Hf₄ZrC₂N₃ (C2/m, No. 12), (100) surface, 4.7 Å thick film by HSE12 (remark: doubtful: it includes the strain energy of another functional's geometry) -> surface energy 3.16 J/m^2
Y4AsSe3 (Pm-3m), La substituting for Y (next to 2 As and 4 Se), 1 in 16 by GGA-PBEsol -> unit-cell edge length a 5.726 Å, average nearest-neighbor distance at the 6-coordinate dopant site 2.930 Å, volumetric strain based on volume per atom 1.242 %
1T'-tantalum ditelluride by LDA -> density of electronic states g(E) within roughly 0.4 eV on either side of the Fermi level 0.402 states/eV per atom
Sc₃NiAu₂ (P4/mmm, No. 123), Pt_Au defect, 1 out of 8 by r²SCAN -> unit-cell edge length a 3.283 Å, unit-cell parameter c 10.01 Å, average nearest-neighbor distance at the 14-coordinate dopant site 3.066 Å, volumetric strain based on volume per atom -0.688 %
Sr₂Ag (C2/m, No. 12) by r²SCAN (remark: without LO-TO splitting) -> highest optical phonon frequency at Γ 110 1/cm
Zr₂NbIn (P4/mmm, No. 123) by LDA (VWN) -> density of electronic states g(E) within roughly 0.2 eV on either side of the Fermi level 1.030 states/eV per atom, average vF 3.401 10⁵ m/s
Ir₆Zn₃AlGa₂ (Cmmm, No. 65) by HSE -> mean atomic volume 13.6 Å³/atom
ZrPd7As2 (I4/mmm), Ta substituting for Zr, 1 in 5 by r²SCAN -> density of electronic states g(E) within roughly 0.4 eV on either side of the Fermi level 0.440 states/eV per atom
CoPd2Ni2 (I4/mmm) by r²SCAN -> density of electronic states g(E) within roughly 0.4 eV on either side of the Fermi level 1.007 states/eV per atom, degree of spin polarisation around EF -70.64 %, largest local magnetic moment (spin contribution) 2.164 Bohr magnetons
In₃Ga₂As₂Sb₃ (R3m, No. 160), (11-20) surface, 4.4 Å thick film by SOGGA -> conduction band minimum below the vacuum level 3.70 eV
Sc5Ir4Pd (P4/mmm) by HSE (remark: doubtful: it includes the strain energy of another functional's geometry) -> ΔHf -1.22 eV per atom
magnesium iron hexahydride (Fm-3m, No. 225) by r²SCAN -> unit-cell edge length a 6.345 Å; vs expt.: a = 6.447 Å (cubic, powder, diffraction)
Y₂BiO₂ (I4/mmm, No. 139) by r2SCAN+SOC -> density of electronic states g(E) within roughly 0.4 eV on either side of the Fermi level 0.125 states/eV per atom
Mg6AlO8 (Fm-3m) by AM05 -> density of electronic states g(E) within roughly 0.4 eV on either side of the Fermi level 0.568 states/eV per atom
Zr₃Ga₅ (Cmcm, No. 63) by SOGGA -> density of electronic states g(E) within roughly 0.4 eV on either side of the Fermi level 0.381 states/eV per atom
Sc₂SbTe (R-3m, No. 166), (11-20) surface, 8.2 Å thick film by HISS -> calculated band gap Eg 0.00 eV
Au₄In₂SnSb (I4/mmm, No. 139), (100) surface, 11.2 Å thick film by HISS -> calculated band gap Eg 0.00 eV
copper(II) tantalate (P-1, No. 2), (001) surface, 17.8 Å thick film by r²SCAN (remark: not the ground state) -> IP 5.36 eV
Zr4InSiC2 (P-6m2) by r²SCAN -> mean atomic volume 17.3 Å³/atom
zinc-blende SiGe (F-43m), Cu substituting for Si, 1 in 27 by SevenNet-0 (machine-learned potential) -> substitution energy 1.02 eV
iron disilicide (P4/mmm, No. 123), Co_Si defect, 1 out of 16 by r²SCAN -> substitution energy 0.70 eV
Ga8P5Sb3 (R3), neutral Ga vacancy (next to 4 P), 32-atom cell by LDA -> calculated E_gap (HOMO-LUMO) 0.000 eV
Co₄Ni (Immm, No. 71), (001) surface, 6.1 Å thick film by GGA-PBEsol -> workfunction 4.58 eV
CuGaSiO₄ (I2₁2₁2₁, No. 24), Sb_Si defect, 1 out of 4 by GGA-PBEsol -> total spin magnetic moment of the cell 1 Bohr magnetons, largest local magnetic moment (spin contribution) 0.328 Bohr magnetons
LaNbMnGe₂ (I-4m2, No. 119), (100) surface, 4.0 Å thick film by HSE12 -> largest local magnetic moment (spin contribution) 3.789 Bohr magnetons
MnFe3Pt4Ni5 (Cm) by r²SCAN -> magnetic moment 1.42 μB per atom
Zr₂GaN (P6₃/mmc, No. 194), Pb_Zr defect, 1 out of 16 by GGA-PBEsol -> density of electronic states g(E) within roughly 0.4 eV on either side of the Fermi level 0.393 states/eV per atom
Zr3Ta2C5 (C2/m), (100) surface, 4.7 Å film by r²SCAN -> workfunction 4.77 eV
Ag2CuSnSe4 (I-4), (100) surface, 11.7 Å film by GGA-PBEsol -> calculated band gap Eg 0.00 eV
Rh₂MnSe₆ (P-1, No. 2) by GGA-PBEsol -> magnetic moment 0.19 μB per atom
Ti2NbCo3 (Imma), neutral Ti-on-Nb antisite, 24-atom cell by HSEsol -> density of electronic states g(E) within roughly 0.4 eV on either side of the Fermi level 0.415 states/eV per atom
hexagonal perovskite Ba₅Ta₄O₁₅, Nb_Ba defect (site 1 of 3), 1 out of 5 by r²SCAN (remark: doubtful: the cell isn't fully relaxed) -> calculated largest energy gap near the Fermi level 2.007 eV, calculated E_gap (HOMO-LUMO) 0.976 eV; vs expt.: undoped Ba5Ta4O15 (layered perovskite type, P-3m1): band gap 3.9 eV (powder)